Simulation summary

GLLB-SC run on BiRbS2 in R-3m finished: computed energy band gap = 2.73 eV; vs measured: band gap 1.36 eV (300 K, thermal gap)
mBJ run on B1 FNa, (001) plane strained biaxially by +0.5% finished: computed energy band gap = 11.06 eV; vs measured: unstrained FNa (NaCl structure, Fm-3m): band gap 11.6 eV
r²SCAN run on zincblende AlP in F-43m, sheared by +1.2% between the [110] and [001] axes finished: computed energy band gap = 1.87 eV; vs measured: unstrained AlP (F-43m): band gap 2.45 eV (300 K, indirect)
PBEsol+D3 run on rocksalt FK, (001) plane strained biaxially by +1% finished: computed energy band gap = 6.16 eV; vs measured: unstrained FK (rocksalt, Fm-3m): band gap 10.7 eV
HSE06@PBE run on CdHgS2 in P-4m2 finished: computed energy band gap = 1.19 eV
HSE06@PBE run on KO3Ta in Pm-3m finished: computed energy band gap = 3.91 eV; vs measured: band gap 3.5 eV (powder, diffuse reflectance)
AM05 run on w-BN, sheared by +0.75% between the [11-20] and [0001] axes finished: computed energy band gap = 5.11 eV; vs measured: unstrained BN (hexagonal, P63/mmc): band gap 6.4 eV (approximate)
PBE+D3(BJ) run on rock-salt NaCl in Fm-3m, at 4 GPa finished: computed energy band gap = 5.80 eV; vs measured: NaCl (rocksalt, Fm-3m) at ambient pressure: band gap 8.4 eV (80 K, direct, Γ15(3/2)-Γ1 interband threshold, optical absorption)
LDA run on half-Heusler AuScSn in F-43m finished: computed energy band gap = 0.18 eV
GFN1-xTB (tight binding) run on B2NP in P-4m2, (001) plane strained biaxially by -0.5% finished: computed energy band gap = 2.43 eV
LAK run on diamond cubic Si in Fd-3m finished: computed energy band gap = 1.16 eV; vs measured: band gap 1.12 eV (diamond cubic, 300 K, absorptance spectroscopy with Tauc analysis)
optB86b-vdW run on Cu3Au-type Cu3Pd, (001) plane strained biaxially by -0.8% finished: computed energy band gap = 0.00 eV; vs measured: unstrained Cu3Pd (Fm-3m): band gap 0 eV (a metal, no gap)
r²SCAN run on PtRh in P4/mmm finished: computed energy band gap = 0.00 eV
r²SCAN run on P2Sc in P6/mmm finished: computed energy band gap = 0.00 eV
GW (G0W0@PBE) run on CaMg2N2 in P-3m1 finished: computed energy band gap = 3.20 eV; vs measured: band gap 3.25 eV (powder, optical reflectance)
HSE run on ordered Na0.25Li1.75Se in P-43m finished: computed energy band gap = 3.94 eV